Calculated properties

PBEsol+U predicts that tetragonal cesium uranium oxide Cs2UO4 (space group I4/mmm) has a volume of 20.4 Å³/atom.

r2SCAN+rVV10 gives TlAsTe2 (space group R3m) a volume of 30.4 Å³/atom.

r2SCAN+rVV10 predicts that Ca2NH (space group R-3m) has a volume of 15.8 Å³/atom. Measurements on Ca2NH (Fd-3m) find a volume of 16.28 Å³/atom (293 K, diffraction).

PET-MAD-S 1.6 (machine-learned potential) gives rhombohedral platinum palladium germanide Pt2PdGe4 (space group R-3m) a volume of 17.6 Å³/atom.